Calculated properties

We ran GFN1-xTB (tight binding) on an ultrathin sheet of Pt3SeS5 and found that its calculated lowest direct band-gap energy E_dir is 1.516 eV.

When RbKLu2S4 (space group C2/m) is calculated with PBE, the harmonic average of the effective mass of holes over crystal directions is 0.511 m0.

When Mo2O3S3 (space group Cmm2) is calculated with PET-OMat-S+D3(BJ) (machine-learned potential) (remark: doubtful: it relaxed to a cell whose proportions differ from the given one's by over 8%), the lowest ω_opt(Γ) (< 0 if imaginary) is -112.9 cm⁻¹.

When gallium nitride (GaN) (space group P63/mmc) is calculated with LDA, the atomic volume is 14.8 Å³ per atom. In experiments on GaN (P63mc), the volume is 11.52 Å³/atom (diffraction).

We ran SevenNet-l3i5 (machine-learned potential) on HfMo2 (space group Fd-3m) (remark: without LO-TO splitting) and found that its ω_max(Γ) is 235 cm⁻¹.

We ran PBE+D3(BJ) on NbWS3Te (space group P3m1) (-0.8% equibiaxial strain in (0001)) and found that its calculated energy gap is 0.00 eV.

We ran PBE on vacancy-ordered double perovskite cesium hexachlorostannate (space group Fm-3m) (remark: doubtful) and found that its harmonic average of the effective mass of holes over crystal directions is 2.253 m0.

When ordered SrZr0.25Ti0.75O3 (space group Pmmm) (pressure: 4 GPa) is calculated with r²SCAN, the me* is 0.65 m0.

We ran PET-OMat-S (machine-learned potential) on Pb2CGe (space group P3m1) and found that its bulk modulus is 46 GPa.

We ran PBE on RuCoNi2Al4 (space group R-3m) and found that its ΔHf is -0.64 eV/atom.

When Pb2HgSn2Te5 (space group P4mm) is calculated with r²SCAN, the atomic volume is 31.8 Å³ per atom.

When L12 Pt3Al is calculated with LDA, the atomic volume is 14.3 Å³ per atom.

When ordered Si0.5Ge2.5N4 (space group I-4) (+0.75% equibiaxial strain in (001)) is calculated with PET-MAD-S 1.6 (machine-learned potential), the E(ε) − E(0) is 1.113 meV/atom and the average in-plane stress (σxx + σyy)/2 (tensile > 0) is 2.172 GPa.

We ran PBE on ordered InAs0.75P0.25 (space group P-43m) and found that its atomic volume is 28.6 Å³ per atom.

When TiVO4 (space group Cmmm) (-0.75% biaxial strain in the (100) plane) is calculated with PBE, the DOS near EF (about ±0.2 eV) is 0.472 states/eV per atom, the spin polarisation near the Fermi level is 99.37 %, the maximum atom-resolved spin moment is 0.948 μB, the E(ε) − E(0) is 2.252 meV/atom and the average in-plane stress (σxx + σyy)/2 (tensile > 0) is -4.324 GPa.

When ScIn3O6 (space group R3) (-0.8% equibiaxial strain in (0001)) is calculated with PBE, the atomic volume is 12.8 Å³ per atom.